Compound & Symmetry & Case & Functional & Remark & Result & lab value \\
\hline
L21 MnAu$_{2}$Al & - & (1 1 0)-oriented surface, 6.8 Å film & GGA-PBE & - & mean nearest-neighbour (NN) spacing 2.761 angstrom; distance between the top and bottom atomic planes of the slab 4.718 angstrom; minimum interatomic distance 2.744 angstrom & - \\
Al4As3P & Cm & - & r2SCAN meta-GGA & doubtful: it includes the strain energy of another functional's geometry & mixing enthalpy with respect to P63mc AlAs and P63mc AlP 5.532 meV atom⁻¹ & - \\
WMoGeSi$_{3}$ & Amm2 & (0 1 0)-oriented surface, 4.6 Å film & DFT-LDA & doubtful: it includes the strain energy of another functional's geometry & surface energy σ 2.32 J/m^2 & - \\
cuprite (Cu$_{2}$O) & - & (1 1 1)-oriented surface, 4.8 Å film & GGA-PBEsol & - & ionization potential (IP) 5.20 eV & ionisation energy 5.54 eV (cuprite, simple cubic, (111) face, 300 K, photoemission with 6 eV laser light) \\
ordered Sn$_{0.25}$Ge$_{0.75}$Te & Cm & neutral Sn vacancy, 32-atom cell, from the pure elements & LAK & doubtful: it includes the strain energy of another functional's geometry & formation energy -0.38 eV & - \\
TiSn$_{2}$S$_{3}$Se$_{3}$ & - & atomically thin sheet & rev-vdW-DF2 & doubtful & WF 6.05 eV & - \\
Sn$_{3}$S$_{4}$Se$_{2}$ & C2/m & - & r2SCAN+D3(BJ) & doubtful: it includes the strain energy of another functional's geometry & enthalpy of formation -0.52 eV/atom & - \\
ordered Hf$_{0.5}$Ti$_{0.5}$O$_{2}$ & P$\bar{4}$2$_{1}$m & (1 0 0)-oriented surface, 9.5 Å film & GGA-PBEsol & doubtful: it includes the strain energy of another functional's geometry & surface energy σ 1.14 J/m^2 & - \\
WC-type NbN & - & (11$\bar{2}$0)-oriented surface, 7.4 Å film & RPBE & - & WF 3.90 eV & NbN (phase not stated): work function 3.92 eV \\
Co$_{3}$V$_{2}$Si$_{4}$ & P$\bar{3}$m1 & Pd replacing Co (next to 4 Si and 4 V), 8.33% Pd & GGA-PBEsol & - & length of lattice vector a 3.759 angstrom; c 9.671 angstrom; mean distance between the dopant and its 8 nearest neighbours 2.456 angstrom; ΔV$_{atom}$/V$_{atom}$ 1.592 % & - \\
MgCoGeO$_{4}$ & Imma & - & HSE06 hybrid DFT & doubtful & computed max. energy gap near E$_{F}$ 3.270 eV & - \\
Tl$_{2}$Te$_{5}$ & I4/m & - & PBE+D3(BJ) & - & C44 10.86 GPa; Voigt-Reuss-Hill Poisson ratio ν$_{VRH}$ 0.229; v$_{L}$ (polycrystal) 2.360 km s⁻¹; transverse wave speed c$_{T}$ in a polycrystalline solid 1.399 km s⁻¹; elastic-constant Debye temperature T$_{D}$ 141.4 K & - \\
TaVO$_{5}$ & P2$_{1}$/m & - & GGA-PBE & - & minimum interatomic distance 1.593 angstrom & - \\
Th2Zn17-type Th$_{2}$Co$_{17}$ & - & - & GGA-PBEsol & - & density of states within about 0.4 eV of the Fermi energy 1.231 states/eV per atom; spin polarization near E$_{F}$ -57.28 %; maximum spin magnetic moment on a single atom 1.615 μB & - \\
chromatite (CaCrO$_{4}$) & - & (1 1 0)-oriented surface, 10.4 Å film & GGA-PBE & doubtful & mean nearest-neighbour (NN) spacing 1.772 angstrom; distance between the top and bottom atomic planes of the slab 9.719 angstrom; minimum interatomic distance 1.639 angstrom & - \\
Ga3P3H2 & R3m & - & optB88-vdW & - & computed energy gap 1.40 eV & - \\
InAlPSb & R3m & (11-20) surface, 8.5 Å film & GGA-PBE & - & surface energy σ 0.28 J/m^2 & - \\
wurtzite GaAs & P6$_{3}$mc & (10$\bar{1}$0)-oriented surface, 6.9 Å film & HSE06@PBE & - & EA 3.53 eV & GaAs (cubic, F-43m): electron affinity 4.07 eV \\
Mo$_{2}$CoNi & Pmmm & (1 1 0)-oriented surface, 6.5 Å film & GGA-PBEsol & - & computed energy gap 0.00 eV & - \\
SrAu$_{2}$ & P6/mmm & (11$\bar{2}$0)-oriented surface, 7.2 Å film & GGA-PBE & - & density of states within about 0.2 eV of the Fermi energy 0.294 states/eV per atom & - \\
wurtzite AlP & - & (11$\bar{2}$0)-oriented surface, 3.9 Å film & DFT-LDA & - & ionization potential (IP) 6.15 eV & - \\
Ag$_{3}$Zn$_{3}$Sn$_{2}$ & Pmm2 & Bi replacing Sn (site 2 of 2), 1 in 8 & r2SCAN meta-GGA & - & substitution energy 0.13 eV & - \\
Ti$_{2}$CdPb & I4/mmm & neutral Pb vacancy, 32-atom cell & GGA-PBE & - & mean outward relaxation of the nearest neighbours around the defect -0.071 angstrom; maximum host-atom displacement 0.214 angstrom & - \\
Mg$_{3}$Zn$_{3}$TeSe$_{5}$ & P31m & - & revTPSS & doubtful: it includes the strain energy of another functional's geometry & mixing enthalpy with respect to P3m1 MgZnTe$_{2}$ and P3m1 MgZnSe$_{2}$ -11.98 meV atom⁻¹ & - \\
Pb3SiGe2Cl18 & R32 & - & DFT-LDA & doubtful & effective mass of electrons 2.09 mₑ & - \\
Sn$_{3}$Se$_{4}$S$_{2}$ & P$\bar{1}$ & atomically thin sheet, 1 layer & PBE+D3(BJ) & - & orientationally averaged effective hole mass (harmonic average) 0.417 mₑ & - \\
LaIn$_{3}$ & Pm$\bar{3}$m & - & GGA-PBEsol & - & density of states within about 0.4 eV of the Fermi energy 0.473 states/eV per atom & - \\
sphalerite ZnTe & - & (1 1 0)-oriented surface, 10.7 Å film & HSE06@PBE & - & EA 3.07 eV & ZnTe (cubic, F-43m): electron affinity 3.5 eV \\
MgGeTi2O6 & R3 & - & MACE-MPA-0 (machine-learned potential) & - & highest zone-center phonon frequency of the computed cell 717.4 cm^-1 & - \\
CoFe & Cmme & (001) surface, 7.9 Å film & r2SCAN meta-GGA & - & magnetic moment per atom 2.35 μ_B/atom & - \\
SbVSe$_{4}$ & P2/m & atomically thin sheet, 2 layers & PBE+D3(BJ) & doubtful: the cells may differ in a second way, such as a distortion that only some of them made, so their differences needn't come from the stated change & magnetic moment per atom 0.06 μ_B/atom & - \\
Ca$_{6}$SiGeO$_{2}$ & Imm2 & - & rSCAN & doubtful: it includes the strain energy of another functional's geometry & mixing enthalpy with respect to Imma Ca$_{3}$SiO and Imma Ca$_{3}$GeO -0.032 meV atom⁻¹ & - \\